Computed values

When SiS2-type BeBr2 is calculated with optB86b-vdW, the calculated smallest valence-to-conduction band separation at the same k-point is 5.33 eV.
Measurements on Mg2SiO4 (Pnma) find a band gap of 8.7 eV (forsterite, 300 K, normal-incidence specular reflectance). When forsterite (Mg2SiO4) is calculated with r2SCAN0, the calculated smallest valence-to-conduction band separation at the same k-point is 8.07 eV.
In experiments on MgTa2O6 (P42/mnm), the band gap is 4.28 eV (absorption edge in optical transmission). We ran HSE06, corrected for spin-orbit coupling on MgTa2O6 [P42/mnm] and found that its calculated smallest valence-to-conduction band separation at the same k-point is 4.50 eV.
When EuF2 [Fm-3m] is calculated with HSE06+D3, the calculated smallest valence-to-conduction band separation at the same k-point is 2.65 eV.
We ran HSE on post-perovskite CaPtO3 and found that its calculated smallest valence-to-conduction band separation at the same k-point is 3.27 eV.
We ran revPBE+D3 on cubic KNbO3 and found that its calculated smallest valence-to-conduction band separation at the same k-point is 2.23 eV.
In the lab, BaZrO3 (Pm-3m) shows a smallest direct gap of 4.86 eV (cubic perovskite, UV-visible transmittance). We ran HSE on cubic perovskite BaZrO3 and found that its calculated smallest valence-to-conduction band separation at the same k-point is 4.97 eV.
When beta-SrCN2 (on the r2SCAN structure) is calculated with PBE0, the calculated smallest valence-to-conduction band separation at the same k-point is 6.12 eV.